Within hybrid DFT (HSE06), B27-titanium monoboride is found to have a calculated band gap of 0.00 eV. In experiments on it, the band gap is 0 eV (a metal, no gap).
Within optB86b-vdW, orthorhombic Ir2 V1 W1 (No. 65) is found to have a density of states within about 0.2 eV of the Fermi level of 0.805 states/eV per atom and a mean Fermi velocity of 4.767 10⁵ m/s.
monoclinic ordered CdS0.8Se0.2 (No. 8) (uniaxial strain ε = +1.5% along [010]) was studied in hybrid DFT (HSE06), where its calculated smallest direct gap equals 1.916 eV, its energy relative to the unstrained cell equals 0.937 meV/atom and its uniaxial stress, positive in tension equals 0.767 GPa.
orthorhombic Al1 Mo4 W3 (No. 47) (keeping the Ta4W3Al lattice) was studied in DFT (r2SCAN), where its mean distance to the nearest neighbour equals 2.766 Å and its mean distance from the Mo site to its first shell of neighbours equals 2.948 Å.
cubic Rh3 Zn1 (No. 221) was studied in MACE-MPA-0 (machine-learned potential), where its formation energy equals -0.11 eV per atom.
Within PET-OMAD-S (machine-learned potential), alpha′-digallium trisulfide (No. 9) is found to have a bulk modulus of 32 GPa. As measured, it has a bulk modulus of 49 GPa (powder, high-pressure X-ray diffraction data of Lai et al.).
cubic Co2 Ru1 Sn1 (No. 225) was studied in PET-OMat-S (machine-learned potential), where its formation energy equals 0.19 eV per atom.
Within DFT (r2SCAN), monoclinic Cd1 O5 Si1 Sn1 (No. 15) (under an applied pressure of 8 GPa) (remark: without LO-TO splitting) is found to have a highest zone-center phonon frequency of 995 cm⁻¹.
tetragonal Lu1 O4 Sb1 (No. 88) was studied in MACE-MPA-0 (machine-learned potential) (remark: without LO-TO splitting), where its highest zone-center phonon frequency equals 700 cm⁻¹.
tetragonal perovskite strontium hafnium oxide ((110) biaxial strain, ε = +0.75%) was studied in DFT (r2SCAN), where its static dielectric constant equals 36.0. In the lab, unstrained SrHfO3 (orthorhombic perovskite, Pnma) shows a static permittivity of 26.2 (300 K, parallel-plate capacitance).
Within HISS, 2H-copper(I) gallium oxide (No. 194) is found to have a calculated band gap of 3.39 eV. Measurements on CuGaO2 (delafossite) find an optical gap of 3.6 eV (direct absorption edge).
ScAgGa (Cmcm) was studied in hybrid DFT (HSE06), where its calculated band gap equals 0.00 eV.
Within DFT (r2SCAN), rhombohedral Cd1 In2 O6 Zn2 (No. 160) (remark: without LO-TO splitting) is found to have a highest zone-center phonon frequency of 675 cm⁻¹.
TiSiO4 (I41/a) was studied in HSE06+BSE, where its binding energy of the lowest direct exciton equals 0.630 eV, its energy of the lowest bright exciton equals 3.591 eV and its refractive index at 589 nm with excitons equals 2.396.
Within DFT (r2SCAN), tetragonal Nb1 W7 (No. 123) is found to have a volume of 16.1 Å³ per atom.
cubic Ag1 Mg1 Sn1 (No. 216) was studied in BEEF-vdW (remark: doubtful: it includes the strain energy of another functional's geometry), where its formation energy equals -0.08 eV per atom.
Within DFT (PBEsol), orthorhombic Ag1 Ba1 Ge1 In2 (No. 44) (keeping the BaMgIn2Ge lattice) is found to have a resistivity at 300 K of 43.3 μΩ cm.
Hf2GeS4Se2 (Cm) (-0.5% uniaxial strain along [010]) was studied in r2SCAN-L, where its calculated band gap equals 0.51 eV.
Cd4S2SeTe (I-42m) was studied in vdW-DF3-opt2, where its formation energy equals -0.56 eV per atom.
Within OFR2, rhombohedral Mo1 Pd3 (No. 166) is found to have a density of states within about 0.2 eV of the Fermi level of 0.995 states/eV per atom and a mean Fermi velocity of 4.023 10⁵ m/s.
Within hybrid DFT (HSE06), thortveitite-type In2Ge2O7 (C2/m) is found to have a calculated band gap of 3.89 eV. Experimentally, In2Ge2O7 (C2/m) has a band gap of 4.43 eV.
rhombohedral Co3 Pt1 Sr2 (No. 166) was studied in DFT (r2SCAN), where its net magnetic moment equals 0.72 μB per atom.
trigonal Hg2 S3 Se3 Zn4 (No. 156) (uniaxial strain ε = +2% along [0001]) was studied in DFT (PBEsol), where its lowest optical phonon at the zone centre (negative if imaginary) equals 22.71 cm⁻¹.
Within SOGGA, monoclinic Hf1 S4 Sn1 (No. 15) is found to have a hole mass (harmonic mean over directions) of 0.839 m_e.